DFT results

1. Cu3Si [P4/mmm]: PET-MAD-S 1.6 (machine-learned potential) atomic volume 11.7 Å3/atom
2. Y₂S₂Te [P3̄m1]: r²SCAN+D3(BJ)+SOC atomic volume 26.2 Å3/atom
3. CuCo₂Nb₃ [P3̄m1]: AM05 atomic volume 14.1 Å3/atom
4. NiCoGeSi₃ [R3m], +1.6% uniaxial strain along [0001]: vdW-DF-C09 atomic volume 13.6 Å3/atom
5. HfFe₄Si₃ [P4/mmm], -2% biaxial strain in the (001) plane: SCAN atomic volume 10.9 Å3/atom
6. Sr2Pd3O5 [Cmmm]: r2SCAN atomic volume 14.3 Å3/atom
7. BaHBrCl [Pm]: LDA atomic volume 24.7 Å3/atom
8. Mg2La2Au2Si3Ge [C2]: r2SCAN atomic volume 20.3 Å3/atom
9. PbO2 [C2/m], +1% uniaxial strain along [010]: PET-OMat-S (machine-learned potential) atomic volume 15.6 Å3/atom [experiment: unstrained PbO2 (P42/mnm): volume = 13.88 Å³/atom (diffraction)]
10. cuprite dicopper oxide, +2.25% uniaxial strain along [111]: PBEsol atomic volume 12.5 Å3/atom [experiment: unstrained Cu2O (Pn-3m): volume = 12.96 Å³/atom (diffraction)]
11. RbScO2 [P63/mmc], at 6 GPa: PBEsol atomic volume 13.6 Å3/atom [experiment: RbScO2 (P63/mmc) at ambient pressure: volume = 14.63 Å³/atom (diffraction)]
12. aluminum diboride (AlB₂) [P6/mmm], +2.4% uniaxial strain along [11-20]: PBEsol atomic volume 8.6 Å3/atom